Calculated properties

When InBP2 in R3m is calculated with PET-MAD-S 1.6 (machine-learned potential), the bulk modulus is 88 GPa.
We ran DFT (PBE) on YVZr$_2$ in P3m1 and found that its formation energy is 0.3 eV/atom.
We ran DFT (PBEsol) on a sheet of C (+3.2% biaxial strain in its plane) (remark: without LO-TO splitting) and found that its highest zone-center phonon frequency is 1401 cm-1.
We ran PBE+D3(BJ) on SiSSe in P3m1 (+1.5% shear strain between [1-100] and [0001]) and found that its static dielectric constant is 14.
When α-KHF$_2$ in I4/mcm (+1.5% [100] uniaxial strain, lateral dimensions fixed) is calculated with HSE06@PBE, the calculated band gap is 9.1 eV.
When tetragonal LiInO$_2$ is calculated with DFT-LDA, the volume is 11 Å³/atom.
We ran DFT-LDA on FeSb in P6$_3$/mmc (ferromagnetic) and found that its density of states within about 0.4 eV of the Fermi level is 1.021 states/eV per atom, its spin polarisation near the Fermi level is -40.44 % and its largest spin moment on one atom is 1.367 μB.
We ran DFT (PBE) on ordered Ge$_{0.5}$Si$_{2.5}$C in R3m (remark: doubtful: it includes the strain energy of another functional's geometry) and found that its formation energy is 0.3 eV/atom.
We ran DFT-LDA on TiTaNbC$_3$ in P3m1 (+1.5% (10$\bar{1}$0) biaxial strain) and found that its density of states within about 0.2 eV of the Fermi level is 0.325 states/eV per atom, its energy relative to the unstrained cell is 9.433 meV/atom and its mean in-plane stress, positive in tension is 9.391 GPa.
We ran CHGNet 0.3.0 (machine-learned potential) on rocksalt PbTe (ε_[001] = +1.2%, uniaxial) and found that its lowest optical phonon at the zone centre (negative if imaginary) is 22.40 cm⁻¹.
We ran DFT-LDA on orthorhombic SnS in Pnma and found that its bulk modulus is 45 GPa. When it is measured, the bulk modulus is 38.68 GPa (polycrystal, 97% dense, ultrasonic speeds).
When WC-type TaC in P$\bar{6}$m2 is calculated with DFT-LDA, the volume is 11 Å³/atom. In experiments on TaC (Fm-3m), the volume is 11.04 Å³/atom (diffraction).